DFT results

GaAl2N3 (Imm2), +0.75% uniaxial strain along [001]; DFT-LDA; theoretical minimum direct band gap: 3.338 eV [observed: GaAl2N3 (alloy, P63mc): band gap 4.87 eV (film, optical transmittance and reflectance)]
Sr2YLaIr (P4/mmm); hybrid DFT (HSE06); V/N: 39.0 Å³/atom
PCl3 (P6_3); r2SCAN+D3(BJ); V/N: 29.4 Å³/atom
CaTiIr2Ge (I-4m2); DFT-LDA; near-Fermi-level density of states (DOS, window half-width ≈ 0.2 eV): 0.676 states/eV per atom
C54 RuAl2, at 3 GPa; DFT (PBEsol) (remark: without LO-TO splitting); top zone-centre optical mode: 480 cm^-1
PdAu2Zn2 (R-3m), at 1.5 GPa; DFT (r2SCAN); V/N: 15.3 Å³/atom
In2Al5As4Bi3 (R3m), on the lattice of In2Al5As4Sb3; DFT (r2SCAN); near-Fermi-level density of states (DOS, window half-width ≈ 0.4 eV): 0.070 states/eV per atom
Ca2NI (P63/mmc), +2% biaxial strain in the (10-10) plane; r2SCAN+D3(BJ)-ATM; lowest Γ-point phonon frequency excluding acoustic modes (imaginary reported as negative): 49.37 cm^-1; direction-averaged optical dielectric constant: 5.128; static refractive index n(0) averaged over directions: 2.264